Within DFT-PBEsol, chalcopyrite copper aluminum disulfide ((110) biaxial strain, ε = +3%) is found to have an atomic volume of 18.7 Å3/atom. In experiments on unstrained CuAlS2 (I-42d), the volume is 18.57 Å³/atom (diffraction).